Simulation summary

| crystal | symmetry | case | theory | remark | result | experiment |
|---|---|---|---|---|---|---|
| Sn$_{2}$ZnPt | P-3m1 | - | PET-MAD-S 1.6 (machine-learned potential) | - | c$_{44}$ 26.14 GPa | - |
| Al$_{3}$GaN$_{4}$ (0 1 0) | Cm | 6.3 Å slab | PBE | doubtful: it includes the strain energy of another functional's geometry | γ$_{surf}$ 2.10 J/m^2 | - |
| CsInMoWO8 | P3m1 | neutral O vacancy (site 2 of 4), 36-atom cell, from the pure elements | r²SCAN+rVV10 | doubtful: it includes the strain energy of another functional's geometry | formation energy E$_{f}$ 4.72 eV | - |
| MoTaSe$_{2}$Te$_{2}$ | P1 | P on the Se site (site 3 of 4), 1 out of 8 | PBE | doubtful | density of states within about 0.4 eV of the Fermi energy 0.540 states/eV per atom | - |
| CdSnSb2 | P3m1 | - | PBEsol | - | density of states within about 0.2 eV of the Fermi energy 0.275 states/eV per atom | - |
| stannous oxide | Pmn2$_{1}$ | - | HSE06@PBE | - | calculated E$_{g}$^dir 2.575 eV | SnO (P4/nmm): smallest direct gap = 2.27 eV |
| Sn$_{8}$CuAu | C222 | - | PBE | - | a-axis lattice constant 6.653 angstrom; unit-cell edge length b 11.72 angstrom; c 6.532 angstrom; D$_{calc}$ 7.889 g/cm^3; mean nearest-neighbour distance 2.822 angstrom; shortest interatomic distance 2.804 angstrom | - |
| Ge$_{2}$SSe | Pmc2$_{1}$ | 2D slab, thickness of 4 layers | HSE06@PBE | - | calculated E$_{gap}$ 1.32 eV | bulk Ge2SSe (alloy, Pnma): band gap = 1.28 eV (optical absorption) |
| InBAsBi (11-20) | R3m | 4.1 Å slab | r2SCAN | - | EA 3.97 eV | - |
| AlInN$_{2}$ | R-3m | - | LAK | - | calculated largest gap near E$_{F}$ 2.803 eV; calculated E$_{gap}$ (HOMO-LUMO) 2.803 eV | Al0.5In0.5N (alloy, wurtzite, P63mc): optical gap = 2.56 eV (film, sputtered on sapphire, degenerate n-type 10^20-10^21 cm-3, Burstein-Moss shifted) |
| Al$_{4}$TaTi (0 1 0) | Amm2 | 7.7 Å slab | LDA | - | vacuum work function 4.55 eV | - |
| MgCuAl2 | Cmcm | - | PBE | - | a-axis lattice constant 4.028 angstrom; unit-cell edge length b 9.299 angstrom; c 7.104 angstrom | a = 4.012, b = 9.265, c = 7.124 Å (diffraction, on the paper's own axes) |
| Al$_{6}$P$_{5}$As | Pmm2 | neutral P vacancy (site 2 of 3), cell size N$_{atoms}$ = 24 | PBE | - | mean radial displacement of the defect's first coordination shell (positive outward) -0.188 angstrom; largest displacement of a host atom 0.409 angstrom | - |
| RbCs$_{3}$As$_{4}$O$_{8}$ | Pm | - | MACE-MPA-0+D3(BJ) (machine-learned potential) | - | Voigt–Reuss–Hill shear modulus 8.34 GPa; Young's modulus E in the Hill approximation 21.77 GPa; highest phonon frequency at q = 0 for the cell used in the calculation 796.1 cm-1; ΔE$_{mix}$ vs. Pbcm RbAsO$_{2}$ and Pbcm CsAsO$_{2}$ 5.626 meV atom⁻¹; Poisson's ratio (Hill) 0.305; speed of sound (longitudinal, polycrystalline) 2.631 km/s | - |
| Zn$_{6}$TeS$_{2}$Se$_{3}$ | C2 | - | Stillinger-Weber (force field) | - | volume 22.8 A^3/atom | - |
| InAlGaP$_{3}$ | P3m1 | Mg on the Al site, 1 out of 4 | r2SCAN | - | substitutional energy 1.05 eV | - |